DFT results

When cubic RhSi2 (Fm-3m, cubic) is calculated with PET-OMat-S (machine-learned potential), the bulk modulus is 158 GPa.
When monoclinic Cu2ZrTe3 (C2/m, monoclinic) (under an applied pressure of 8 GPa) is calculated with r²SCAN-L, the density of electronic states g(E) within roughly 0.4 eV on either side of the Fermi level is 0.139 states/eV per atom.
When orthorhombic SiC (Imm2, orthorhombic) (under an applied pressure of 8 GPa) is calculated with PBEsol (remark: without LO-TO splitting), the maximum zone-center phonon frequency (no LO-TO splitting) is 971 cm-1. Measurements on SiC (3-layer polytype, F-43m) at ambient pressure find a highest zone-centre phonon of 795 cm⁻¹ (Raman).
We ran PBEsol+D3(BJ)-ATM on RbK2P (Fm-3m) and found that its heat of formation is -0.3 eV atom⁻¹.
When CaYRh2 (P4/mmm) is calculated with LDA (remark: doubtful), the density of electronic states g(E) within roughly 0.2 eV on either side of the Fermi level is 0.406 states/eV per atom and the avg. Fermi velocity v_F is 6.190 10⁵ m/s.
When tetragonal ZrTiNbAu (P4mm, tetragonal) is calculated with r2SCAN, the volume per atom is 19 Å^3/atom.
We ran PBEsol on monoclinic Pb5SnTe6 (C2/m, monoclinic) (biaxially strained by +0.75% in the (100) plane) and found that its lowest ω_opt(Γ) (< 0 if imaginary) is 33.60 cm-1.
When layered perovskite Sr2TiO4 (sheared by +2.4% between the [110] and [001] axes) is calculated with r²SCAN+D3(BJ)-ATM, the static dielectric constant ε_0 is 53. In experiments on unstrained Sr2TiO4 (I4/mmm), the static permittivity is 42 (polycrystal, microwave dielectric measurement).